First-principles data

Calculations on Ni3Cu [P4/mmm] with HSE06 yield a density of states within about 0.2 eV of the Fermi level of 0.432 states/eV per atom, a spin polarisation near the Fermi level of -47.71 % and a largest spin moment on one atom of 0.998 μB.

With HSE06, we obtain for La2YO3 [P-3m1] (+1.2% (0001) biaxial strain) a volume of 16 Å³ per atom.

With HSE06, we obtain for In2GaAlP2As2 [Cm] a highest zone-centre vibration of the computed cell of 422.2 cm⁻¹ and an energy of mixing from In3AlP2As2 and Ga3AlP2As2 in the Cm structure of 21.50 meV/atom.

Calculations on silver arsenate [R3c] (using the Ag3PO4 cell parameters) with MVS yield a calculated band gap of 0.5 eV. Experiment gives unstrained Ag3AsO4 (P-43n) a band gap of 1.55 eV (powder, diffuse reflectance).